First-principles data

crystal, space group, system, method, remark, result, lab value
Sr2MnO2F2, I4/mmm, -, BLYP, not the ground state; doubtful: it includes the strain energy of another functional's geometry, formation energy from the elements -3.0 eV per atom, -
CaGaN, P4_2/mmc, -, HSE06, -, calculated band gap 0.0 eV, -
wurtzite-kesterite Ag2ZnSiS4, -, "-3% strain along [001], no Poisson relaxation", LDA, -, E_strained − E_unstrained 5.956 meV/atom; σ_uniaxial (tensile > 0) -3.199 GPa, -
KGeO6I, P312, -, PBEsol, without LO-TO splitting, top zone-centre optical mode 687 1/cm, -
InAl2P2As, I-4m2, uniaxial strain ∥ [110]: -1.2%, PET-OMAD-S (machine-learned potential), -, orientation-averaged phonon thermal conductivity at 300 K 23.51 W/mK; 300 K lattice thermal conductivity (LTC) transverse to the c axis 26.94 W/mK; directionally averaged lattice thermal conductivity at 300 K without isotope scattering 23.56 W/mK, -
ScInTe2, P6_3/mmc, -, HSE06, -, V/N 31 Å³/atom, -
HfBC, P6_3/mmc, -, r²SCAN, -, basal-plane resistivity due to electron-phonon scattering at 300 K 21.94 μΩ cm; c-axis resistivity due to electron-phonon scattering at 300 K 22.51 μΩ cm; EPC constant λ 1.174; conduction-electron mean free path at 300 K 3.573 nm, -
La4C4SO3, Cm, -, LDA, doubtful, conduction-band effective mass 1.97 m0, -
Y2AlGaO4S2, I4mm, -, MACE-MPA-0+D3(BJ) (machine-learned potential), -, "shear modulus (VRH average) 64.54 GPa; Hill-averaged Young's modulus 164.9 GPa; max. Γ phonon freq. (computed cell) 672.9 1/cm; enthalpy of mixing ΔH_mix from the P4mm end members YAlO2S and YGaO2S 0.352 meV/atom; ν_VRH 0.278; speed of sound (longitudinal, polycrystalline) 6.833 km s⁻¹", -
InAlPBi, P222_1, constrained to the InAlPSb lattice, HSEsol, -, calculated smallest direct gap 0.280 eV, -
Mg2CuInSe4, Cm, -, r²SCAN, doubtful: the gap is so narrow that the bands may be inverted, conduction-band effective mass 0.10 m0, -
ZnMnSn, P4/nmm, -, AM05, not the ground state, magnetization M 0.7 μ_B/atom, -
ZnS, P63mc, -, PBEsol, -, calculated band gap 2.1 eV, ZnS (phase not stated): band gap = 3.6 eV (300 K)
MoPt2Cu, P4/mmm, -, r²SCAN, -, V/N 14 Å³/atom, -
Sc2InYN4, P4mm, -, r²SCAN, -, calculated band gap 0.8 eV, -
Na2Ga2OSe3, C2, -1% uniaxial strain along [010], r²SCAN, -, maximum first-shell Se–neighbour separation r_max 2.427 Å; average lateral strain 0.430 %, -
BaSiN2, I-42d, under biaxial strain of +2.4% in the (110) plane, r²SCAN, -, εzz (z normal to the (110) plane) -2.822 %, -
ordered CdSe0.6Te0.4, R3m, uniaxial strain ∥ [0001]: +1.5%, HSE06, without LO-TO splitting, top zone-centre optical mode 192 1/cm, -
Ba2ScTaO6, I4/m, constrained to the Sr2ScTaO6 lattice, PBEsol0+SOC, -, calculated band gap 5.4 eV, "unstrained Ba2ScTaO6 (Fm-3m): band gap = 4.66 eV (powder, diffuse reflectance)"
Sc2Zr2O7, Fd-3m, -, PBEsol, -, lowest zone-center optical phonon frequency (negative if imaginary) -141.0 1/cm, -
pyrite-type SiN2, -, "+2% strain along [111], no Poisson relaxation", PBEsol, -, E_strained − E_unstrained 7.493 meV/atom; σ_uniaxial (tensile > 0) 16.22 GPa, -
FeCo3Ni2, P2/m, -, r²SCAN, -, magnetization M 1.6 μ_B/atom, -
ScTl2InCl6, R3, uniaxial strain ∥ [1-100]: -1.5%, MACE-MPA-0 (machine-learned potential), -, V/N 34 Å³/atom, -
WRu2Ga, P4/mmm, -, PBEsol, -, V/N 14 Å³/atom, -
Ag2SeI4, I4/m, -, GFN1-xTB (tight binding), without LO-TO splitting, top zone-centre optical mode 178 1/cm, -
MgPbAsP, I2_12_12_1, -, r²SCAN+D3(BJ), -, conduction-band effective mass 0.06 m0, -
MnCr2CuN, P4/mmm, -, LDA, doubtful, magnetization M 0.1 μ_B/atom, -
KBaI3, Cmcm, -, PBEsol, -, direction-averaged optical dielectric constant 3.462; mean long-wavelength refractive index 1.861, -
Ca2PtH4, I4/mmm, -, BEEF-vdW, -, formation energy from the elements -0.6 eV per atom, -
NaInP2Se3S3, P1, constrained to the NaAlP2Se3S3 lattice, M08-SO, -, calculated band gap 4.5 eV, -
L12 NbIr3, -, -, LDA, -, mean density of states in a window of roughly ±0.2 eV centred on EF 0.407 states/eV per atom; average vF 6.040 10⁵ m/s, -
Rb2PBr5, I4mm, -, HSE06, -, calculated band gap 3.2 eV, -